Calculated properties

GGA-PBEsol predicts that Rb2MgGeS4 (I-42m) has a Debye temperature from elastic constants of 235.1 K.

GGA-PBEsol predicts that tetragonal TiFe$_2$In (P4/mmm) (moments aligned in the same direction) has a lattice parameter a of 3.005 Å, a length of lattice vector c of 5.991 Å, a calculated density of 8.420 g/cm³ and a mean nearest-neighbour (NN) spacing of 2.559 Å.

r²SCAN gives cubic TaRhCoCu (F$\bar{4}$3m) a computed electronic band gap of 0.0 eV.

PBEsol+DMFT predicts that monoclinic nickel diselenide (C2/m) (biaxially strained by +2.4% in the (001) plane) has a maximum long-time d-shell magnetic moment in the paramagnetic phase of 0.204 μB, an instantaneous d-shell moment (maximum over sites) of 1.092 μB and a mass enhancement factor of 1.306.

MACE-MPA-0 (machine-learned potential) predicts that orthorhombic GeBi$_3$O$_7$ (C222$_1$) (remark: without LO-TO splitting) has a highest phonon wavenumber at q = 0 (without LO–TO splitting) of 605 cm⁻¹.

GGA-PBEsol gives cubic perovskite barium titanate an average volume per atom of 13 Å3/atom. Measurements on it find a volume of 12.87 Å³/atom (diffraction).

RS-DDH predicts that orthorhombic BiMoN$_3$ (Ama2) has a computed electronic band gap of 1.2 eV.

PET-MAD-S 1.6 (machine-learned potential) predicts that trigonal Nb$_2$WS$_2$Se$_4$ (P3m1) (remark: doubtful: it includes the strain energy of another functional's geometry) has an enthalpy of formation of -0.9 eV/atom.

MACE-MPA-0 (machine-learned potential) predicts that orthorhombic Gd$_2$NiZn$_3$ (Pmm2) has a G$_{VRH}$ of 22.45 GPa, a polycrystalline Young's modulus (Hill) of 59.98 GPa, a VRH Poisson's ratio of 0.336, an aggregate compressional wave velocity V$_P$ of 3.419 km s⁻¹, an isotropic aggregate V$_S$ of 1.700 km s⁻¹ and a Debye temperature from elastic constants of 208.3 K.

SevenNet-l3i5 (machine-learned potential) gives Nb5Cr (Cmmm) (+2% biaxial strain in the (001) plane, other dimensions held) an elastic strain energy of 14.60 meV atom⁻¹ and an average in-plane stress (tensile positive) of 6.457 GPa.

HSE predicts that monoclinic Rb$_2$Al$_2$Se$_3$S (Pm) has a computed electronic band gap of 3.8 eV.

MACE-MPA-0 (machine-learned potential) predicts that cubic barium zinc tungstate (Fm$\bar{3}$m) has a lowest zone-center optical phonon frequency (negative if imaginary) of 92.38 cm⁻¹.